Simulation summary

Crystal	Symmetry	Case	Theory	Remark	Result	experiment
CsCuPd₃Se₄	P3m1, #156	(011̄1) facet	r2SCAN+rVV10	may be polar	E_surf 0.5 J/m²	-
protoenstatite (magnesium metasilicate)	-	-	HSE06	-	net magnetization 0.0 Bohr magnetons per atom	-
CaGeB₂O₆	C2/c, #15	(0 0 1) facet	r2SCAN	with the H2O and NH3 split	adsorption energy difference (H₂O minus NH₃) at a metal or metalloid cation site -0.32 eV	-
TlAg₆Cu₆Al₁₁S₂₄	C2, #5	-	r2SCANh	-	volume 20 Å3/atom	-
Ca₃AlV₁₂O₃₂	P1, #1	-	HSE06	the magnetic order is undecided	net magnetization 0.1 Bohr magnetons per atom	-
MgSi₄C₄O	R3m, #160	(011̄2) facet	r2SCAN+rVV10	may be polar	E_surf 3.2 J/m²	-
Ac₂Si₂S₇	P1̄, #2	-	r2SCAN	-	computed minimum direct energy gap 3.01 eV	-
CuZn10GaS12	P31m	-	r2SCANh	-	computed energy gap including spin-orbit interaction 1.61 eV; E_compound − E_competing phases 33 meV per atom	-
Cr₃Te₄	C2/m, #12	-	r2SCAN	-	density 6.30 g/cm3; E_compound − E_competing phases -14 meV per atom; cohesive energy Ec 3.25 eV per atom; D(EF) 0.32 per eV per atom	-
LiNbO2	P-6m2	-	r2SCAN	-	volume 10 Å3/atom	LiNbO2 (P63/mmc): volume = 9.66 Å³/atom (diffraction)
europium calcium oxyborate	Cm, #8	-	r2SCAN	-	E_form -3.1 eV per atom	-
MgFe₅O₉	P1̄, #2	-	HSE06	-	site magnetic moment (max.) 3.93 μ_B; magnetization 0.00 T; energy of the lowest non-ferromagnetic order relative to the ferromagnetic state -179 meV per magnetic atom	-
Ca₄H₅(NH)(NH₂)	C2/m, #12	-	DD-r2SCANH	-	Eg^dir − Eg (DD-r2SCANH) 0.24 eV	-
ScW2Mo	P4/nmm	-	r2SCAN	-	average surface energy γ_avg of the Wulff particle 1.55 J/m²; surface area fraction of the dominant form on the equilibrium crystal shape 59 %; flatness of the equilibrium crystal habit 2.9; particle elongation (Gibbs–Wulff construction) 1; sphericity of the Wulff shape 0.75; formation energy of a 5 nm nanoparticle 0.297 eV per atom	-
ZnBeTe2	Cmmm	interstitial H	r2SCAN, against HSE06's band edges	-	position of the defect's donor level below E_CBM 1.43 eV; deepest defect transition level, from the nearer of the VBM and CBM 0.70 eV; acceptor ionization energy 0.70 eV; formation energy of H_i⁺ at the VBM 1.14 eV	-
Ag₈Mn₇PoF₄₈	P1, #1	-	r2SCAN+U	-	computed Eg 0.8 eV	-
LiRh₅In₆	Pmmn, #59	(0 0 1) facet	r2SCAN+rVV10	-	work function φ 4.0 eV	-
Cs₄NaSnWO₃F₉	Pm, #6	-	r2SCAN	-	density 4.96 g/cm3; E_compound − E_competing phases 14 meV per atom; cohesive energy Ec 4.52 eV per atom	-
HgZn₂Si₈P₂	P3̄m1, #164	-	r2SCAN+rVV10	-	bulk modulus 71 GPa	-
AcCu8In7O16	P2/m	(14-1) surface	r2SCAN	-	ionization energy 4.7 eV	-
Ba₂Sc₂O₅	Pbcm, #57	-	r2SCAN	-	modulus of elasticity in shear 51 GPa; elastic modulus 132 GPa	-
Nb₃Rh₈Pd₅	C2/m, #12	-	r2SCAN	-	modulus of elasticity in shear 105 GPa; elastic modulus 275 GPa	-
Zr₅In₂B₈	P6̄m2, #187	-	PBEsol	-	net magnetization 0.0 Bohr magnetons per atom	-
metaarsenic acid	P1̄, #2	-	r2SCAN+D4	-	modulus of elasticity in shear 45 GPa; elastic modulus 114 GPa	-
2H-TaSe2	P63/mmc	-	r2SCAN+rVV10	-	E_form -0.9 eV per atom	-
LuHf₂Pt₃Sn₂Bi	I4̄m2, #119	(1 0 1) facet	r2SCAN	may be polar	E_surf 1.7 J/m²	-
B20-type manganese monogermanide	-	-	r2SCAN	-	noncollinear stabilization energy relative to the most stable collinear configuration 0.0 meV per magnetic atom; energy gain of noncollinear order at fixed geometry 0.0 meV per magnetic atom; stabilisation energy of non-coplanar magnetic order with respect to the lowest-energy planar or collinear order 0.0 meV per magnetic atom; stabilisation energy of the lowest-energy order found (collinear or non-collinear) with respect to the candidate's own magnetic order 0.0 meV per magnetic atom; resultant moment per magnetic site with spin orientations relaxed 0.00 μ_B; magnetization allowing for noncollinear spins 0.00 T	-
CsGa₃Th₃Te₃	P3̄1m, #162	-	r2SCAN+rVV10	-	E_form -1.1 eV per atom	-
Ba4Ni4SiO3(PO4)(P2O7)3	P1	-	r2SCAN+U	-	computed Eg 0.3 eV	-
ZnAlSbTe	Pmn2₁, #31	-	DD-r2SCANH with spin-orbit coupling	-	computed Eg 2.1 eV	-
ScB4	P4/mbm	(001) surface	r2SCAN	-	work function φ 3.8 eV	-
Ba₂PdHO₂	Immm, #71	(0 0 1) facet	r2SCAN+rVV10	-	work function φ 1.3 eV	-